DFT results

Formula; Symmetry; System; Method; Remark; Result; measured
(11-20)-oriented ordered GaAs0.5Sb0.5 surface; P3m1; t_film = 8.4 Å; HSE06+D4; -; ionization energy 5.28 eV; -
CsRbPdBr3Cl3; C2; -; hybrid DFT (HSE06); doubtful: it includes the strain energy of another functional's geometry; ΔE_mix vs. F-43m CsRbPdCl6 and F-43m CsRbPdBr6 3.044 meV per atom; -
pyrargyrite (silver thioantimonite); R3c; Si incorporated on the Sb sublattice, 1/4 substitution; DFT-PBE; doubtful; calculated width of the largest electronic gap close to EF 0.330 eV; undoped Ag3SbS3 (pyrargyrite, R3c): band gap 1.84 eV (powder, diffuse reflectance spectroscopy)
La3FeO6; R3; N substituting for O (next to 1 Fe), 16.7% N; DFT-PBEsol; -; "M_tot per cell 4 μB; largest single-site spin moment (m_max) 2.677 μB"; -
In6PAs5; P3m1; neutral In vacancy (site 1 of 6), 36-atom cell; PBE0; doubtful; "M_tot per cell 0.000 μB; largest single-site spin moment (m_max) 0.000 μB"; -
(100)-oriented GeSi2 surface; C2/m; hydrogen-terminated film, 11.8 Å thick; MS2; -; calculated direct band gap 1.430 eV; -
TiNbAl6 intermetallic; C2/m; Zn incorporated on the Al sublattice (next to 8 Al, 1 Nb and 3 Ti), 1/18 substitution; DFT-PBE; -; electronic density of states near the Fermi level (within about 0.4 eV) 0.355 states/eV per atom; -
ordered Ge2.5Si0.5N4; Pm; C incorporated on the N sublattice (site 2 of 8), 1/16 substitution; DFT-PBE; -; "M_tot per cell 1 μB; largest single-site spin moment (m_max) 0.375 μB"; -
magnesium metavanadate; C2/m; -; DFT-PBE; -; volume 13.8 Å³ per atom; -
tantalum vanadium tungsten silicide TaVWSi6; I4mm; (110)-oriented surface, t_film = 9.0 Å; BLYP; doubtful: it includes the strain energy of another functional's geometry; surface energy per unit area 1.52 J/m2; -
silver gold cadmium antimonide AgAu3Cd4Sb4; P-43m; -; PET-OMAD-S (machine-learned potential); -; Debye temperature from elastic constants 133.2 K; -
GaAlSeS2; Cm; -; PET-OMAD-S (machine-learned potential); -; bulk elastic modulus 68 GPa; -